{"compound": "Y2Ge5(100) surface", "space_group": "Pmmn, no. 59", "system": "7.8 Å thick film", "method": "PET-OMat-S (machine-learned potential)", "γ_surf [J m-2]": 0.89}
{"compound": "Nb2Se3Te", "space_group": "P-6m2, no. 187", "method": "r2SCAN+SOC", "electronic DOS in a window of about ±0.4 eV centered on the Fermi energy [states/eV per atom]": 0.764}
{"compound": "Sc4AsS4", "space_group": "I4/m, no. 87", "system": "Ge_As center, 1 out of 4", "method": "PET-MAD-S 1.6 (machine-learned potential)", "ΔE_sub [eV]": 1.75}
{"compound": "Ti4Eu3BaO10", "space_group": "I4/mmm, no. 139", "method": "HSEsol", "remark": "doubtful: it includes the strain energy of another functional's geometry", "mixing energy relative to Ba2Ti2O5 and Eu2Ti2O5 in the P4/mmm structure [meV atom⁻¹]": 22.74}
{"compound": "Bi2CaS4", "system": "neutral V_Bi center in a sheet, 28-atom supercell, elemental reference states", "method": "LDA", "remark": "doubtful: it includes the strain energy of another functional's geometry", "formation enthalpy [eV]": 2.77}
{"compound": "Hg3ZnCd2S3Se3", "space_group": "Cm, no. 8", "method": "r2SCAN", "volume [Å^3/atom]": 26.4}
{"compound": "CoNdAsO", "space_group": "P4/nmm, no. 129", "measured": "ordered moment 1.39 μB (tetragonal ZrCuSiAs type, for Nd, 0.3 K, powder neutron diffraction)", "method": "HSE06", "electronic DOS in a window of about ±0.2 eV centered on the Fermi energy [states/eV per atom]": 0.661, "electron spin polarization in an energy window around E_F [%]": 83.09, "largest local spin magnetic moment μ_spin [μ_B]": 2.936}
{"compound": "Ge2Si3", "space_group": "Imma, no. 74", "system": "neutral V_Ge center (next to 2 Ge and 2 Si), Ge-rich limit, 50-atom supercell", "method": "r2SCAN", "formation enthalpy [eV]": 3.48}
{"compound": "FeCo2Ni2", "space_group": "I4mm", "system": "Pd substituting for Co (next to 8 Co and 4 Fe), 1 in 18", "method": "PBEsol", "electronic DOS in a window of about ±0.4 eV centered on the Fermi energy [states/eV per atom]": 1.115, "electron spin polarization in an energy window around E_F [%]": -43.95, "total spin magnetic moment of the cell [μ_B]": 61.77, "largest local spin magnetic moment μ_spin [μ_B]": 2.581}
{"compound": "K2PtTe2", "space_group": "Immm", "method": "PBEsol", "reciprocal of the direction-averaged inverse hole effective mass [m_e]": 1.361}
{"compound": "SnSc2Mg", "space_group": "P4/mmm, no. 123", "system": "neutral Mg_Sn center, 32-atom supercell, elemental reference states", "method": "MACE-MPA-0 (machine-learned potential)", "formation enthalpy [eV]": 1.65}
{"compound": "VTi4ZrN6", "space_group": "P1, no. 1", "system": "neutral Vac_Ti center (site 4 of 4), 36-site supercell", "method": "HSE06", "electronic DOS in a window of about ±0.4 eV centered on the Fermi energy [states/eV per atom]": 0.227}